First-principles data

DFT-r2SCAN run on Fe₃CoPdNi₃ in Pmm2 finished: magnetic moment per atom = 1.64 μB/atom
DFT-PBEsol run on Co₄Ga₃Ge in P4/mmm, (110) surface, 6.0 Å thick layer finished: magnetic moment per atom = 0.05 μB/atom
TASK run on MgMnRhPt in F4̄3m, (110) surface, 6.5 Å thick layer finished: magnetic moment per atom = 1.17 μB/atom
DFT-PBEsol run on Ta₄Rh, (110) film, thickness ≈ 10 Å, indexed as {310} in the underlying cubic cell, V substituted for the outermost Ta finished: magnetic moment per atom = 0.42 μB/atom
DFT-PBEsol run on CoNi₂Al₂, (001) film, ca. 7 Å thick, in the ordered crystal's own setting, outermost Ni sites occupied by Ag finished: magnetic moment per atom = 0.06 μB/atom
PBEsol+U run on La₂MnGaO₆ in R3̄ finished: magnetic moment per atom = 0.40 μB/atom
DFT-PBEsol run on MnRhNiAl in F4̄3m, (110) surface, 4.1 Å thick layer finished: magnetic moment per atom = 1.10 μB/atom
DFT-HSE06 run on NpAs₂ in P4/nmm, (100) surface, 9.8 Å thick layer finished: magnetic moment per atom = 1.04 μB/atom
r2SCAN+rVV10 run on LiRaFeF6 in P312, (11-20) surface, 5.3 Å film finished: magnetic moment per atom = 0.56 μB/atom
r2SCAN+rVV10 run on CoRh₂Pd₁₂ in C2/m (remark: doubtful: the cells may be in different spin or electronic states, so their differences needn't come from the stated change) finished: magnetic moment per atom = 0.63 μB/atom
DFT-PBEsol run on UCoGe in Pnma finished: magnetic moment per atom = 0.38 μB/atom; vs expt.: saturation moment per atom 0.01667 μB (orthorhombic TiNiSi-type, single crystal)
TASK run on MgMnBi₂S₄Br₂ in C2/m, (110) surface, 11.1 Å thick layer (remark: not the ground state) finished: magnetic moment per atom = 0.50 μB/atom
DFT (LDA) run on Mn₃Al in Pm3̄m finished: magnetic moment per atom = 1.03 μB/atom
DFT-PBEsol run on TiCoNiCu, (110) film, ~8 Å thick finished: magnetic moment per atom = 0.09 μB/atom
HISS run on Mn₂Pt₁₀AsP in I4/mmm finished: magnetic moment per atom = 0.72 μB/atom
DFT-r2SCAN run on Ru4Co3Au2 in Fmm2 (remark: not the ground state) finished: magnetic moment per atom = 0.80 μB/atom